Simulation summary

DFT (PBEsol) predicts that ordered Zr0.5Ti0.5H in Pm, no. 6 (biaxially strained by -1.5% in the (001) plane) has a DOS within ~0.4 eV of EF of 0.627 states/eV per atom.
PBE+D3(BJ) predicts that Al1 As3 Au1 In1 in Cm, no. 8 (fixed InGaAlAs3 cell) has a DOS within ~0.2 eV of EF of 0.523 states/eV per atom.
DFT (PBE) gives ordered Ga1.5Al0.5O3 in Cm, no. 8 (-1.6% uniaxial strain parallel to [010]) an electron band mass of 0.27 m₀.
MACE-MPA-0 (machine-learned potential) gives ordered Sn0.25Ge0.25Si0.5O2 in C2, no. 5 (biaxially strained by +1.2% in the (001) plane) a strain energy per atom of 0.711 meV atom⁻¹ and a direction-averaged in-plane stress σip (positive for tension) of 0.580 GPa.
r2SCAN meta-GGA gives C2 Mo3 N4 Ti3 in P-3m1, no. 164 an E_f of -0.70 eV/atom.
DFT-LDA predicts that Ge1 Si4 Sn1 in C2221, no. 20 (remark: doubtful: it includes the strain energy of another functional's geometry) has an E_f of 0.08 eV/atom.
MACE-MPA-0 (machine-learned potential) predicts that Na3PS2Se2 in Cc (Cc order) has a bulk modulus of 21 GPa.
Experiment gives Si3N4 (P63/m) at ambient pressure a volume of 10.39 Å³/atom (200 K, diffraction). RPBE predicts that β-Si3N4 in P63/m (at 5 GPa) has a V/N of 10.5 Å³/atom.
HSE06@PBE gives Al2 In1 N3 in Cm, no. 8 (biaxially strained by +1.6% in the (100) plane) a theoretical smallest direct gap of 2.842 eV.
Experiment gives SnS1.25Se0.75 (alloy, P-3m1) an optical gap of 1.71 eV (300 K, piezoreflectance). PBEsol0 gives ordered SnS1.25Se0.75 in Cm, no. 8 (ordering with Cm symmetry, 33% of pairs unlike) a theoretical energy gap of 2.13 eV.
Experiment gives PbTiO3 (P4mm) a formation enthalpy of -1191 kJ/mol (single crystal, 298 K, Knudsen effusion mass spectrometry with DSC heat capacities). DFT-LDA gives pre-perovskite PbTiO3 an E_f of -2.58 eV/atom.
DFT (PBEsol) gives Cu2 In1 O4 Sc1 in P312, no. 149 (fixed ScCu2GaO4 cell) an average nearest-neighbor distance of 1.853 angstrom and a ⟨dNN⟩ (In site, 6-fold coordination) of 2.112 angstrom.